[vdW-DF3-opt2] (110)-oriented CaSc₄Ni₅ surface (P4/mmm), t_film = 6.7 Å (remark: doubtful: it includes the strain energy of another functional's geometry): surface energy σ = 1.42 J m-2
[PBEsol] Ru₂Ir₂Co (R3m): polycrystalline shear wave velocity = 3.590 km/s, Debye temperature from elastic constants = 502.0 K
[r2SCAN] (001)-oriented trirutile-type MgBi₂O₆ surface, t_film = 19.6 Å: surface energy σ = 1.70 J m-2
[r2SCAN+D3(BJ)] SiBiTe₃ (P-31m), freestanding sheet, thickness 1 layer: calculated min. direct gap = 2.019 eV [experimental value: bulk SiBiTe3 (R-3): band gap 0.25 eV (infrared absorption edge)]
[TASK] WSTe (Pmma), sheet, 3 layers: calculated E_gap = 1.31 eV
[PBEsol] (100)-oriented RbAuSe surface (Cmcm), t_film = 6.8 Å: calculated E_gap = 1.84 eV
[HSE06] BaO (P63/mmc), (10-10) surface, 11.7 Å film: calculated min. direct gap = 2.764 eV [experimental value: bulk BaO (NaCl type, Fm-3m): smallest direct gap 3.98 eV (single crystal, 2 K, direct gap at X point)]
[HISS] Ni₃Al₂AgCu₉ (Cm): calculated E_gap = 0.00 eV